Computed values

When GeS (Pnma) is measured, the smallest direct gap is 1.6 eV (single crystal, room-temperature absorption). At the G0W0 from r2SCAN level, orthorhombic GeS in Pnma (start: r²SCAN) shows a smallest direct energy gap from single-shot GW with r²SCAN orbitals and eigenvalues of 1.59 eV and an E$_{g}$,dir − E$_{g}$ (G0W0 on r2SCAN) of 0.54 eV.
According to G0W0 from r2SCAN, AgRhP$_{2}$Se$_{6}$ in C2/c, #15 has a smallest direct energy gap from single-shot GW with r²SCAN orbitals and eigenvalues of 1.99 eV and an E$_{g}$,dir − E$_{g}$ (G0W0 on r2SCAN) of 0.10 eV.
At the G0W0 from r2SCAN level, BaTiF$_{6}$ (barium fluorotitanate) in R$\bar{3}$m, #166 shows a smallest direct energy gap from single-shot GW with r²SCAN orbitals and eigenvalues of 8.81 eV and an E$_{g}$,dir − E$_{g}$ (G0W0 on r2SCAN) of 0.13 eV.
At the G0W0 from r2SCAN level, AgCoS$_{2}$ in R$\bar{3}$m, #166 (start: r²SCAN) shows a smallest direct energy gap from single-shot GW with r²SCAN orbitals and eigenvalues of 1.32 eV and an E$_{g}$,dir − E$_{g}$ (G0W0 on r2SCAN) of 0.23 eV.